First-principles data

At the PBEsol level, CdPbS₃Sn (P3m1) shows a lowest zone-center optical phonon frequency (negative if imaginary) of 55.10 1/cm.
At the r²SCAN level, Fe₃In₄RuSc₄ (Imm2) (remark: doubtful: the cell isn't fully relaxed) shows a magnetic moment of 0.5 μ_B/atom.
According to HISS, MoNbW₂ (F4̄3m) has a lowest zone-center optical phonon frequency (negative if imaginary) of 193.8 1/cm.
According to HSE06, TaCoNi (Imma) (remark: doubtful: the cell and its end members may not have kept one structure) has a formation energy referenced to the Fd3̄m phases of TaCo₂ and TaNi₂ of 139.9 meV atom⁻¹.
At the r2SCAN+D4 level, Cs₂IKO (P4/mmm) shows an E_form of -1.5 eV atom⁻¹.
According to PBEsol, Ga4Sb3P (P-43m) has an E_form of -0.1 eV atom⁻¹.
According to MS-B86bl, GaTa₃ (Pm3̄n) has a volume of 17 Å3/atom.
At the rev-vdW-DF2 level, InZn₆Zr₂ (P6/mmm) shows a near-Fermi-level density of states (DOS, window half-width ≈ 0.2 eV) of 0.505 states/eV per atom.
At the r²SCAN level, Co₂FeTa₂V (C2/m) (remark: without LO-TO splitting) shows a highest Γ-point phonon frequency of 341 1/cm.
At the r²SCAN level, SrIrGe2 (R-3m) (remark: without LO-TO splitting) shows a highest Γ-point phonon frequency of 200 1/cm.
At the MS0 level, Cl₃H₄NPb (R3) (at 8 GPa) shows a volume of 16 Å3/atom.
According to SevenNet-l3i5 (machine-learned potential), LiAcPb2Se4 (I4/mmm) has a bulk modulus B of 39 GPa.
According to PBEsol, Ag₂CaSn (Fm3̄m) has a volume of 21 Å3/atom.
At the PBEsol+SOC level, hexagonal B₂Nb (remark: without LO-TO splitting) shows a highest Γ-point phonon frequency of 812 1/cm.
According to HISS, CoNi₃ (R3̄m) (+0.8% biaxial strain in the (0001) plane) has a volume of 13 Å3/atom.
According to PBEsol, MoN₄Ti₃ (P6̄m2) (remark: without LO-TO splitting) has a highest Γ-point phonon frequency of 596 1/cm.
According to PBEsol, Ir₂Rh (I4/mmm) has a near-Fermi-level density of states (DOS, window half-width ≈ 0.2 eV) of 0.990 states/eV per atom, a mean Fermi velocity ⟨vF⟩ of 6.164 10⁵ m/s, a free-carrier plasma energy averaged over all directions of 9.432 eV, an ab-plane unscreened plasma frequency of 9.707 eV, an intraband plasma frequency ωp (E ∥ c) of 8.858 eV and a product of resistivity and electron mean free path, averaged over directions of 4.127 10⁻¹⁶ Ω m².
According to LDA, CaMgO₈Ti₄ (Amm2) (remark: doubtful: it includes the strain energy of another functional's geometry) has an E_form of -3.3 eV atom⁻¹.
At the HSE06 level, Ir2Ni (P-3m1) (-2% uniaxial strain along [11-20]) shows a magnetic moment of 0.4 μ_B/atom.
At the r2SCAN+D3(BJ) level, CCl₂Sc₂ (R3̄m) shows a volume of 18 Å3/atom.
At the MACE-MPA-0+D3(BJ) (machine-learned potential) level, BeCd₅Te₆ (R3) shows a c44 of 11.28 GPa, a ν_VRH of 0.353, a longitudinal sound velocity vl (polycrystalline) of 3.230 km/s, a transverse sound velocity vt of the polycrystalline aggregate of 1.539 km/s and a Debye temperature from elastic constants of 161.6 K.
At the r²SCAN level, R-Nb₂O₅ (C2/m) (-2% uniaxial strain along [010]) (remark: without LO-TO splitting) shows a highest Γ-point phonon frequency of 832 1/cm. Experimentally, unstrained Nb2O5 (N, C2/m) has a highest zone-centre phonon of 995 cm⁻¹ (298 K).
At the PET-OMat-S (machine-learned potential) level, Ge₃HfN₈Si₂ (R3m) shows a Voigt–Reuss–Hill shear modulus of 110.7 GPa, a VRH Young's modulus of 285.9 GPa, a c11 of 412.3 GPa, a c12 of 152.6 GPa, a c13 of 119.2 GPa and a c33 of 448.2 GPa.
At the MS-B86bl level, hexagonal CdSe shows a volume of 30 Å3/atom. In the lab, it shows a volume of 28.05 Å³/atom (diffraction).